First-principles data

HSE06 run on rhombohedral silver antimonate (R-3), on the lattice of KSbO3 finished: calculated bandgap = 1.86 eV [observed: AgSbO3 (R-3): optical gap 2.5 eV (at room temperature, by spectroscopic ellipsometry, on a pressed pellet)]